{"formula": "C15 CaAl2", "sg": "Fd-3m", "measured": "volume 21.49 Å³/atom (diffraction)", "xc": "DFT (PBE)", "volume [Å³ per atom]": 21.5}
{"formula": "wurtzite SiGe", "sg": "P63mc", "case": "-2.4% biaxial strain in the (11-20) plane", "xc": "PET-OMAD-S (machine-learned potential)", "volume [Å³ per atom]": 20.5}
{"formula": "WMo", "sg": "Cmme", "case": "-0.8% biaxial strain in the (001) plane", "xc": "DFT (PBEsol)", "volume [Å³ per atom]": 15.4}
{"formula": "ZnCNi3", "sg": "Pm-3m", "xc": "DFT (r2SCAN)", "volume [Å³ per atom]": 10.4}
{"formula": "CoPtCu", "sg": "I4mm", "xc": "DFT (r2SCAN)", "volume [Å³ per atom]": 12.8}
{"formula": "Zn17Y2", "sg": "R-3m, no. 166", "measured": "volume 16.07 Å³/atom (diffraction)", "xc": "PET-OMat-S (machine-learned potential)", "volume [Å³ per atom]": 16.1}
{"formula": "ordered Ge1.5Si1.5N4", "sg": "Imm2, no. 44", "case": "(001) plane strained biaxially by +1%", "xc": "DFT (PBE)", "volume [Å³ per atom]": 9.4}
{"formula": "Nb4Co7Cu", "sg": "P2/m", "case": "+1% uniaxial strain along [001]", "xc": "DFT (PBEsol)", "volume [Å³ per atom]": 12.4}